## CaSrSb (space group I4/mmm)
optB88-vdW results
volume: 33.7 Å³/atom

## Ba5CaGa2O2 (space group I4/mmm, tetragonal)
GGA-PBEsol results
volume: 29.0 Å³/atom

## Y2Ru2Zn (space group Immm, orthorhombic)
PET-MAD-S 1.6 (machine-learned potential) results
volume: 20.1 Å³/atom

## CuSbF6 (space group R-3, rhombohedral)
GGA-PBEsol results
volume: 16.1 Å³/atom

## Co2SbAsSe2 (space group P21)
GGA-PBEsol results
volume: 16.3 Å³/atom

## Ba2YZrO6 (space group C2/m, monoclinic), +2.4% biaxial strain in the (001) plane
GAM results
volume: 16.9 Å³/atom

## Pb5SSe3Te (space group I4mm, tetragonal)
r²SCAN results
volume: 30.4 Å³/atom

## BaSi2 (space group P63/mmc)
GGA-PBEsol results
volume: 24.3 Å³/atom
experiment: BaSi2 (P-3m1): volume = 25.20 Å³/atom (diffraction)

## In2Al2P3Sb (space group R3m, rhombohedral), +2% biaxial strain in the (11-20) plane
LDA results
volume: 25.1 Å³/atom

## RbInO2 (space group R-3m, rhombohedral)
SevenNet-0 (machine-learned potential) results
volume: 16.2 Å³/atom

## Ti6Al2O (space group P-3m1, trigonal)
LDA results
volume: 14.3 Å³/atom

## Heusler TiCu2Al, +3% uniaxial strain along [110]
LDA results
volume: 13.0 Å³/atom
experiment: unstrained TiCu2Al (Fm-3m): volume = 13.66 Å³/atom (diffraction)

## K2HfF4Cl2 (space group C2/m, monoclinic)
vdW-DF3-opt1 results
volume: 19.4 Å³/atom

## Ta3Cr (space group Immm, orthorhombic)
MACE-MPA-0 (machine-learned potential) results
volume: 16.5 Å³/atom

## RbSr2TlI6 (space group R3, rhombohedral)
GGA-PBEsol results
volume: 47.0 Å³/atom

## AuCOBr (space group Pmmn, orthorhombic)
HSE06+D3 results
volume: 27.1 Å³/atom

## wolframite-type ScTaO4
SevenNet-0 (machine-learned potential) results
volume: 12.0 Å³/atom

## CaTl2GeSe4 (space group I-42m, tetragonal)
BEEF-vdW results
volume: 30.3 Å³/atom

## Pd2Ga3 (space group P-3m1, trigonal)
HSE results
volume: 16.3 Å³/atom

## La2Se3 (space group R-3c)
HSE results
volume: 33.4 Å³/atom

## ordered Ge0.2Si0.8 (space group R-3m, rhombohedral)
AM05 results
volume: 20.6 Å³/atom

## K2NiF4-type Ca2SiO4 (space group I4/mmm, tetragonal)
WC results
volume: 10.6 Å³/atom
experiment: Ca2SiO4 (P21/c): volume = 12.36 Å³/atom (diffraction)

## Sc3PTe2 (space group I4/mmm, tetragonal)
GGA-PBEsol results
volume: 22.4 Å³/atom

## Cd3ZnS3Te (space group Pm, monoclinic), -1% biaxial strain in the (010) plane
MACE-MPA-0+D3(BJ) (machine-learned potential) results
volume: 25.7 Å³/atom